First-principles data

Q: What does HSE give for WRh in P4/nmm?
A: The theoretical band-gap energy is 0.00 eV.
As measured, WRh (phase not stated) has a band gap of 0 eV (a metal, no gap).

Q: What does M11 give for Cs2HfCl4Br2 in C2/m (+3% biaxial strain in the (100) plane, other dimensions held)?
A: The theoretical band-gap energy is 10.21 eV.

Task: estimate the r2SCAN0 result for Cu2InGaTe4 in I-42m (+1.5% biaxial strain in the (001) plane, other dimensions held).
Answer: theoretical band-gap energy 1.46 eV
Experimentally, Cu2InGaTe4 (alloy, I-42d) has a band gap of 1.27 eV (film, optical absorption).

Q: What does r2SCAN-L give for Cr4In in P-1?
A: The theoretical band-gap energy is 0.00 eV.

Q: What does LDA give for LaAl in Pm-3m (on the lattice of YAl)?
A: The theoretical band-gap energy is 0.00 eV.
As measured, unstrained LaAl (Cmcm) has a band gap of 0 eV (a metal, no gap).

Q: What does CAM-B3LYP give for SrPb3Ga4O10 in P1?
A: The theoretical band-gap energy is 5.45 eV.

Q: What does GGA-PBEsol give for Rh (elemental rhodium) in P6_3/mmc?
A: The theoretical band-gap energy is 0.00 eV.
As measured, Rh (Fm-3m) has a band gap of 0 eV (a metal, no gap).

Q: What does HSE give for In4AlPAs4 in Imm2?
A: The theoretical band-gap energy is 0.87 eV.